Calculated properties

Formula  Symmetry  System  Theory  Remark  Result  experiment
S4 Se1 Zn5  R3m  -1.5% uniaxial strain along [11-20]  Stillinger-Weber (force field)  -  energy relative to the unstrained cell 1.076 meV/atom; uniaxial stress, positive in tension -1.139 GPa  -
Be1 Hg1 Te4 Zn2  Pm  +4.5% biaxial strain in the (001) plane  DFT-PBEsol  -  calculated smallest direct gap 0.505 eV  -
Cr1 Hf1 N3 Ti1  P3m1  -2.4% uniaxial strain along [0001]  SevenNet-l3i5 (machine-learned potential)  -  volume 9.9 Å³/atom  -
Sn4 Te5 Zn1  I4/mmm  -  LAK  doubtful: it includes the strain energy of another functional's geometry  formation energy -0.11 eV/atom  -
delta-WN  P-6m2  -0.8% uniaxial strain along [1-100]  DFT-PBE  -  volume 10.3 Å³/atom  unstrained WN (P-6m2): volume 10.23 Å³/atom (diffraction)
Cd1 Pb1 S1 Se1  R3m  -1% biaxial strain in the (10-10) plane  PET-OMAD-S (machine-learned potential)  -  volume 23.6 Å³/atom  -
eta2-AlCu  C2/m  started as P-1  PBE+D3(BJ)  doubtful: it includes the strain energy of another functional's geometry  energy relative to the C2/m structure -1.01 meV/atom  -
Mg2 S1 Se1  R-3m  -  PET-OMat-S (machine-learned potential)  -  lowest optical phonon at the zone centre (negative if imaginary) 128.2 cm⁻¹  -
Ag1 Cl1 In1 P1  P-6m2  at 6 GPa  DFT-PBE  -  volume 23.6 Å³/atom  -
Al3 As5 In2  R3m  +2% biaxial strain in the (0001) plane  LAK  -  calculated band gap 1.16 eV  -
elpasolite Cs2LiLaCl6  Fm-3m  at 3 GPa  PET-OMat-S (machine-learned potential)  without LO-TO splitting  highest zone-center phonon 299 cm-1  -
Nb1 O5 Ta1  Pmc21  -  DFT-PBEsol  -  static dielectric constant 15.4  -